Simulation summary

| formula | symmetry | system | expt. | theory | remark | result |
|---|---|---|---|---|---|---|
| Zr4NiAg(101) slab | #124 | 8.2 Å thick | - | BEEF-vdW | - | density of states within about 0.2 eV of the Fermi level 1.318 states/eV per atom |
| Ti2IrO5 | C2/m | (001) surface, 9.7 Å film | - | HSE06 | - | electron affinity 2.81 eV |
| Sn3S4Se2 | #156 | substitutional chlorine impurity at the selenium site (Cl(Se)) (site 1 of 2), 1 in every 14 substituted | - | r²SCAN+D3(BJ) | doubtful | substitution energy -0.77 eV |
| Rh2CuAl8 | #12 | neutral antisite copper on the rhodium sublattice (Cu(Rh)), 33-atom simulation cell | - | PBEsol | - | density of states within about 0.4 eV of the Fermi level 0.279 states/eV per atom |
| ThZn4(100) slab | #139 | 8.4 Å thick | - | PBEsol | - | work function 4.01 eV |
| RhCo8 | #139 | neutral cobalt vacancy (V(Co)) (next to 11 Co and 1 Rh), 27-atom simulation cell | - | PBEsol | - | density of states within about 0.4 eV of the Fermi level 1.221 states/eV per atom; spin polarisation near the Fermi level -49.00 %; net spin moment of the cell 40.97 μB; largest spin moment on one atom 1.796 μB |
| YPd2ZnGa2 | P-3m1 | (11-20) surface, 6.4 Å film | - | PBEsol | - | surface energy 1.40 J/m2 |
| MnCu4S5(100) slab | #82 | 16.2 Å thick | - | BEEF-vdW | - | density of states within about 0.2 eV of the Fermi level 0.449 states/eV per atom; spin polarisation near the Fermi level 39.19 %; largest spin moment on one atom 1.940 μB |
| CeCo2P2 | I4/mmm | neutral Ce vacancy, 25-atom cell, from the pure elements | - | OFR2 | doubtful: it includes the strain energy of another functional's geometry | defect formation energy 4.00 eV |
| Ru3Ir2Cu2Al3 | P-1 | neutral Ru vacancy (14-fold site), 30-atom cell | - | r²SCAN | - | density of states within about 0.4 eV of the Fermi level 0.801 states/eV per atom |
| Mg6SiO8 | #225 | neutral magnesium vacancy (V(Mg)), 60-atom simulation cell | - | r²SCAN | - | mean outward shift of the defect site's first shell of neighbours 0.081 Å; largest shift of a host atom 0.094 Å |
| Hg2Zn2S3Te(11-20) slab | #156 | 8.1 Å thick | - | PBEsol | - | surface energy 0.11 J/m2 |
| KCdCO3F | #188 | - | KCdCO3F (P-6m2): optical gap 5.46 eV (powder, UV-vis diffuse reflectance) | GW (G₀W₀@HSE06) | - | computed widest gap near the Fermi level 6.268 eV; computed gap between filled and empty levels 6.268 eV |
| Ca2SnTe3 | #71 | substitutional bismuth impurity at the tin site (Bi(Sn)), doped with 20% bismuth | - | LDA | - | computed widest gap near the Fermi level 0.943 eV; computed gap between filled and empty levels 0.000 eV |
| In4Al3P4As3 | P1 | neutral In vacancy (site 1 of 4), 28-atom cell | - | r²SCAN | - | mean outward shift of the defect site's first shell of neighbours -0.301 Å; largest shift of a host atom 0.483 Å |
| CaPd4Ga2Al | R-3m | - | - | HSE06 | - | computed band gap 0.00 eV |
| CaAuAs | #157 | neutral gold vacancy (V(Au)), 27-atom supercell, elemental reference states | - | LAK | doubtful: it includes the strain energy of another functional's geometry | defect formation energy 0.20 eV |
| Ti2Co | - | (001)-oriented film, ~10 Å slab cut parallel to the {100} planes of the cubic parent structure | - | PBEsol+DMFT | - | largest lasting moment of a d shell in the paramagnet 0.321 μB; largest instantaneous moment of a d shell 1.677 μB; mass enhancement of the quasiparticles 1.345 |
| Sc2GeTe4 | #2 | - | - | r²SCAN | - | computed band gap 0.51 eV |
| ZrV6Sn4 | #12 | neutral tin vacancy (Vac(Sn)) (12-fold site), 33-atom simulation cell | - | PBEsol | doubtful: it relaxed to a cell whose proportions differ from the given one's by over 8% | density of states within about 0.4 eV of the Fermi level 0.782 states/eV per atom |
| Pt6Cu5Sb | - | (001)-oriented film, thickness: approx. 12 Å, indexing: ordered cell, substitution: Ni for outermost Cu | - | r²SCAN | - | net moment 0.19 μB/atom |
| Au5Ag | #38 | neutral gold vacancy (V(Au)) (site 2 of 5), 36-atom simulation cell | - | r²SCAN | - | mean outward shift of the defect site's first shell of neighbours -0.050 Å; largest shift of a host atom 0.067 Å |
| In3BiSe | #11 | - | - | r²SCAN | - | energy of formation -0.23 eV/atom |
| Sn2BiSbSe5 | #8 | neutral selenium vacancy (V(Se)) (site 4 of 5), 36-atom supercell, elemental reference states | - | HSE06 | doubtful: it includes the strain energy of another functional's geometry | defect formation energy 1.77 eV |
| Co2Ga2Sn(0001) slab | #164 | 14.6 Å thick | - | LDA | - | work function 4.91 eV |
| Ti5Ru | #194 | - | - | r²SCAN+SOC | - | density of states within about 0.4 eV of the Fermi level 1.323 states/eV per atom |
| ZrAuIn | P-62m | (10-10) surface, 6.2 Å film | - | r²SCAN | - | mean distance to the nearest neighbour 2.757 Å; distance between the film's outermost nuclei 4.382 Å; shortest distance between two atoms 2.702 Å |
| Sn3S2Se4 | #12 | nanosheet, number of layers: 1 | - | HSE06@PBE | - | ionization energy 6.57 eV |
| LaCu4P3 | #123 | substitutional arsenic impurity at the phosphorus site (As(P)) (4-fold site), 1 in every 12 substituted | - | WC | - | density of states within about 0.4 eV of the Fermi level 0.348 states/eV per atom |
| Sb2AsSe2 | C2/m | Bi substituting for Sb (3-fold site), 1 in 12 | - | rVV10 | - | density of states within about 0.4 eV of the Fermi level 0.101 states/eV per atom |
| Pt3Cu2In(010) slab | #65 | 18.1 Å thick | - | r²SCAN | - | mean distance to the nearest neighbour 2.625 Å; distance between the film's outermost nuclei 16.52 Å; shortest distance between two atoms 2.557 Å |
| CaLa2CoO6 | R-3 | neutral La vacancy, 30-atom cell, from the pure elements | - | r²SCAN | doubtful: the run may have ended in a false, metastable or unconverged electronic or spin state | defect formation energy 11.19 eV |